DFT results

At the DFT (PBEsol) level, AuCo2Sn (P-6m2) (spins alternating (0001) planes) shows a net magnetization of 0.0 μB per atom.

At the DFT (PBEsol) level, PdNi (No. 166) shows a net magnetization of 0.5 μB per atom.

At the DFT (PBE) level, ErNbO4 (Cmmm) shows a net magnetization of 0.5 μB per atom.

According to DFT (PBEsol), Ca3Cu2FeO6 (No. 123) (+1.5% biaxial strain in the (001) plane, other dimensions held) has a net magnetization of 0.3 μB per atom.

According to HSEsol, Pb2FeNbO6 (No. 25) (spins ferromagnetic) has a net magnetization of 0.5 μB per atom.

According to DFT (PBE), Mo6FeCo6 (No. 166) has a net magnetization of 0.0 μB per atom.

At the DFT (PBEsol) level, PtCo3SnS2 (No. 166) shows a net magnetization of 0.4 μB per atom.

At the DFT-LDA level, Fe3NiB2 (No. 42) (-1% uniaxial strain along [001]) shows a net magnetization of 0.9 μB per atom.

At the HSE06 hybrid DFT level, Lu2CoTiO6 (No. 225) (remark: doubtful: the run may have ended in a false, metastable or unconverged electronic or spin state) shows a net magnetization of 0.1 μB per atom.

At the DFT (PBE) level, a 2D sheet of CoSb2Te4 shows a net magnetization of 0.2 μB per atom.

At the PBE+U level, SrVSiO5 (No. 15) shows a net magnetization of 0.1 μB per atom.

According to DFT (PBEsol), KCrSe2 (R3m) has a net magnetization of 0.8 μB per atom. When KCrSe2 (R-3m) is measured, the saturation moment per atom is 0.6825 μB (in a saturating field, 2 K, vibrating-sample magnetometry).

According to HSE06@PBE, BaSrLaRuO6 (No. 146) (-4.5% biaxial strain in the (0001) plane, other dimensions held) has a net magnetization of 0.3 μB per atom.

At the vdW-DF2 level, Mo3ReS4Se4 (No. 156) (-2.25% biaxial strain in the (0001) plane) shows a net magnetization of 0.0 μB per atom.

According to r2SCAN meta-GGA, CuFCl (No. 216) has a net magnetization of 0.3 μB per atom.

At the r2SCAN meta-GGA level, CaRuO3 (No. 74) shows a net magnetization of 0.4 μB per atom.